Simulation summary

With PBE+D3(BJ), we obtain for Ti2SSe2Te (P-3m1, No. 164) a lattice parameter a of 3.450 Å and a c-axis length of 25.03 Å.
With DFT (PBE), we obtain for Ti2HfCN2 (P3m1) a lattice parameter a of 3.112 Å and a c-axis length of 7.563 Å.
With DFT (PBEsol), we obtain for Ti4CN (I-4m2, No. 119) a lattice parameter a of 4.159 Å, a c-axis length of 8.804 Å, a density of 4.744 g/cm^3, an average nearest-neighbor distance of 2.057 Å and a shortest nearest-neighbor distance of 2.046 Å.
Calculations on MgZn2O3 (C2, No. 5) with DFT (PBEsol) yield a lattice parameter a of 10.23 Å, a lattice constant b of 4.560 Å, a c-axis length of 6.441 Å, a density of 4.744 g/cm^3, an average nearest-neighbor distance of 1.970 Å and an angle between the a and c axes of the conventional cell of 108.8 deg.
In experiments on CrB4 (Immm), a = 2.872, b = 4.748, c = 5.486 Å (293 K, diffraction, on the paper's own axes). Calculations on chromium tetraboride (CrB4) (Immm, No. 71) with DFT (PBEsol) yield a lattice parameter a of 2.829 Å, a lattice constant b of 4.709 Å and a c-axis length of 5.464 Å.
Calculations on As substituting for Si (next to 6 Pt and 2 Si) in Pt8Ge3Si5 (Cm) (20% As) with r2SCAN meta-GGA yield a lattice parameter a of 11.46 Å, a lattice constant b of 7.376 Å, a c-axis length of 8.325 Å, an average distance from the dopant site to its 8 nearest neighbors of 2.698 Å and a relative change in mean atomic volume of 2.193 %.
Calculations on ordered Zr0.5Ti0.5N (R-3m, No. 166) with DFT (PBE) yield a lattice parameter a of 3.137 Å and a c-axis length of 15.27 Å.
Calculations on TiRuO4 (Cmmm) with DFT (PBE) yield a lattice parameter a of 6.547 Å, a lattice constant b of 6.661 Å and a c-axis length of 2.969 Å.
With DFT (PBEsol), we obtain for Ga substituting for Pb in tetragonal PbTiO3 (P4mm) (12.5% Ga) a lattice parameter a of 3.841 Å, a c-axis length of 4.335 Å, an average distance from the dopant site to its 8 nearest neighbors of 2.542 Å and a relative change in mean atomic volume of 1.702 %.
With DFT (PBEsol), we obtain for an O dopant on a N site (site 2 of 4) in TaMoN2 (P3m1, No. 156) (substituted fraction x = 1/16) a lattice parameter a of 2.876 Å, a c-axis length of 11.48 Å, an average distance from the dopant site to its 6 nearest neighbors of 2.244 Å and a relative change in mean atomic volume of 0.450 %.
Calculations on substitutional Mg in hcp cadmium (+2% biaxial strain in the (0001) plane, 1/36 doping) with DFT (PBE) yield a lattice parameter a of 3.096 Å, a c-axis length of 5.208 Å, an average distance from the dopant site to its 12 nearest neighbors of 3.110 Å and a relative change in mean atomic volume of -0.297 %.
Calculations on HfSnO4 (Cmmm, No. 65) with DFT (PBEsol) yield a lattice parameter a of 6.772 Å, a lattice constant b of 6.824 Å, a c-axis length of 3.197 Å, a density of 8.118 g/cm^3, an average nearest-neighbor distance of 2.073 Å and an average bond length from Sn to its 6 closest atoms of 2.079 Å.
Calculations on potassium bismuthate (KBiO3) (R-3c, No. 167) with DFT (PBE) yield a lattice parameter a of 6.048 Å, a c-axis length of 14.55 Å, a density of 6.401 g/cm^3, an average nearest-neighbor distance of 2.260 Å and a shortest nearest-neighbor distance of 2.150 Å.
Calculations on SnGeSb4Te8 (Cm, No. 8) with PBE+D3(BJ) yield a lattice parameter a of 27.40 Å, a lattice constant b of 4.284 Å, a c-axis length of 7.427 Å, a density of 6.501 g/cm^3, an average nearest-neighbor distance of 2.983 Å and an angle between the a and c axes of the conventional cell of 95.23 deg.
In the lab, Ag2BiO3 (Pc) shows a = 5.955, b = 6.31 Å (diffraction, on the paper's own axes). Calculations on Ag2BiO3 (Pc, No. 7) with DFT (PBEsol) yield a lattice parameter a of 6.041 Å, a lattice constant b of 6.246 Å, a c-axis length of 11.28 Å and an angle between the a and c axes of the conventional cell of 122.3 deg.
Calculations on Li2SbNbO6 (R3, No. 146) with DFT (PBEsol) yield a lattice parameter a of 5.137 Å and a c-axis length of 13.69 Å.